Simulation summary

| Formula | Symmetry | Method | Atomic volume [Å³ per atom] | experiment |
|---|---|---|---|---|
| MgGe4Se5 | R3m | r²SCAN+rVV10 | 21.8 | - |
| cesium iron telluride CsFe4Te4 | C2/m | r²SCAN | 27.9 | - |
| HgSO4 | Cmcm | HSE | 14.4 | HgSO4 (Pmn21): volume = 12.65 Å³/atom (diffraction) |
| tantalum fluoride TaF3 | Pm-3m | r²SCAN+rVV10 | 17.5 | - |
| defect chalcopyrite Al2HgTe4 | - | r²SCAN+rVV10 | 32.3 | - |
| gallium molybdenum oxide GaMoO2 | P2/c | r²SCAN | 11.5 | - |
| PdSi3P4 | I-42m | r²SCAN | 18.3 | - |
| thallium tantalum tungsten selenide TlTaW2Se6 | P-62m | r²SCAN+rVV10 | 24.7 | - |
| intermetallic AgGaAl | F-43m | r²SCAN | 18.6 | - |
| SrCo2As2O8 | P-1 | r²SCAN+U | 12.8 | volume = 12.70 Å³/atom (diffraction) |
| Mg4Ga3Al | I4/mcm | r²SCAN | 18.9 | - |
| SOF2 | Pmn21 | r²SCAN+rVV10 | 15.4 | - |